First-principles data

Task: estimate the HSE06 hybrid DFT result for CuAu-I ordered InGaAs₂ (No. 115) (+2% uniaxial deformation along [001]).
Answer: calculated band gap Eg 0.57 eV
When unstrained Ga0.5In0.5As (alloy, F-43m) is measured, the band gap is 0.81 eV.

Task: estimate the r2SCAN meta-GGA result for the Au-Ag compound AuAg₄ (No. 87) (external pressure of 2.5 GPa).
Answer: D(E) averaged from about 0.2 eV below to about 0.2 eV above EF 0.249 states/eV per atom

Task: estimate the PET-MAD-S 1.6 (machine-learned potential) result for the cesium strontium cadmium bromide Cs₂SrCdBr₆ (No. 225).
Answer: formation energy -2.00 eV atom⁻¹

Q: What does rMS-RPBEl give for the potassium indium molybdenum oxide KInMo₂O₈ (No. 164)?
A: The formation energy is -1.86 eV atom⁻¹.

Task: estimate the GGA-PBEsol result for the W-Ta compound W₃Ta (No. 223).
Answer: volume per atom 16.4 Å³ per atom

Task: estimate the r2SCAN+D3(BJ)-ATM result for Sn₃Si₅GeC₃ (No. 8) (-3% (001) biaxial strain).
Answer: volume per atom 17.2 Å³ per atom

Task: estimate the optB86b-vdW result for the V-Zn-Al-Ga compound V₃Zn₆Al₂Ga (No. 12).
Answer: D(E) averaged from about 0.4 eV below to about 0.4 eV above EF 0.403 states/eV per atom

Q: What does GGA-PBEsol give for the Cd-Y-Ag compound CdY₂Ag (No. 123)?
A: The volume per atom is 24.0 Å³ per atom.

Q: What does PET-OMAD-S (machine-learned potential) give for GaAl₇N₄P₄ (No. 160)?
A: The elastic stiffness constant C44 is 44.90 GPa, the Voigt-Reuss-Hill Poisson ratio ν_VRH is 0.314, the empirical Vickers hardness estimate is 7.415 GPa, the aggregate compressional wave velocity VP is 7.720 km s⁻¹, the transverse elastic wave velocity in the polycrystal is 4.018 km s⁻¹ and the ΘD (elastic) is 543.2 K.

Q: What does PET-MAD-S 1.6 (machine-learned potential) give for SrSn4Se5 (Immm)?
A: The wavenumber of the lowest-lying optical phonon at the Brillouin zone centre (negative if imaginary) is -70.52 cm⁻¹.

Q: What does r2SCAN meta-GGA give for 9R-barium ruthenate (-0.8% uniaxial deformation along [0001])?
A: The volume per atom is 13.7 Å³ per atom.
When unstrained BaRuO3 (R-3m) is measured, the volume is 13.78 Å³/atom (diffraction).

Q: What does r2SCAN meta-GGA give for the cesium potassium zinc phosphide CsKZn₂P₂ (No. 164)?
A: The formation energy is -0.56 eV atom⁻¹.

Task: estimate the r2SCAN meta-GGA result for the Y-Hf-Cu compound YHfCu₂ (No. 123) (in the YHfZn₂ lattice).
Answer: in-plane ρλ product 10.49 10⁻¹⁶ Ω m² and out-of-plane (c-axis) ρλ product 26.73 10⁻¹⁶ Ω m²

Q: What does r2SCAN+D3(BJ) give for cadmium nitride (Cd₃N₂) (No. 194)?
A: The formation energy is 0.44 eV atom⁻¹.
In the lab, Cd3N2 (Sc2O3 type, Ia-3) shows a formation enthalpy of 38.6 kcal/mol, or 0.335 eV/atom (298 K).

Task: estimate the GGA-PBEsol result for the strontium scandium ruthenium germanide SrScRu₂Ge₂ (No. 99) (remark: without LO-TO splitting).
Answer: ω_max(Γ) 267 cm⁻¹

Task: estimate the r2SCAN+D3(BJ) result for K3GeSe3 (C2/m) (remark: doubtful: it includes the strain energy of another functional's geometry).
Answer: formation energy -1.18 eV atom⁻¹

Task: estimate the GGA-PBEsol result for Na₂GeBr₂Cl₂ (No. 65).
Answer: harmonic average of the effective mass of holes over crystal directions 1.136 m_e, shear modulus (VRH average) 9.50 GPa, isotropic Young's modulus in the Voigt–Reuss–Hill (VRH) scheme 23.99 GPa, Γ-point frequency of the computational cell's topmost phonon branch 211.1 cm⁻¹, Voigt-Reuss-Hill Poisson ratio ν_VRH 0.263 and aggregate compressional wave velocity VP 3.074 km s⁻¹

Q: What does r2SCAN meta-GGA give for ScAlCO (No. 186) (+0.8% uniaxial deformation along [1-100])?
A: The volume per atom is 11.7 Å³ per atom.
Experiment gives unstrained ScAlCO (R-3m) a volume of 11.55 Å³/atom (293 K, diffraction).

Task: estimate the MACE-MPA-0 (machine-learned potential) result for B1 hafnium nitride.
Answer: volume per atom 11.6 Å³ per atom
When it is measured, the volume is 11.53 Å³/atom (diffraction).

Q: What does HSE06 hybrid DFT give for FeSi2 (P4/mmm) (-2.4% biaxial strain in the (001) plane)?
A: The calculated band gap Eg is 0.00 eV.
In the lab, unstrained FeSi2 (Cmce) shows a band gap of 0.88 eV (thermal gap extrapolated to 0 K, intrinsic range, resistivity vs temperature).

Task: estimate the HSE06 hybrid DFT result for MgBeGe₂P₄ (No. 82) (+2% (110) biaxial strain).
Answer: lattice parameter c 10.92 Å, volumetric mass density 3.105 g/cm3, avg. NN distance rNN 2.296 Å, shortest P–neighbor distance in the first coordination shell 2.219 Å, longest center-to-vertex distance in the P coordination polyhedron 2.504 Å and (110) out-of-plane strain -1.103 %

Task: estimate the HSE06 hybrid DFT result for BaLaAgS3 (Cmcm) (-3% uniaxial strain along [001]).
Answer: wavenumber of the lowest-lying optical phonon at the Brillouin zone centre (negative if imaginary) 47.01 cm⁻¹

Task: estimate the HSE06+D3(BJ) result for Hf2ZrS5Se (Cm) (remark: doubtful).
Answer: average electron effective mass 0.57 m_e

Task: estimate the TPSS result for MnTiF6 (Fm-3m).
Answer: volume per atom 15.8 Å³ per atom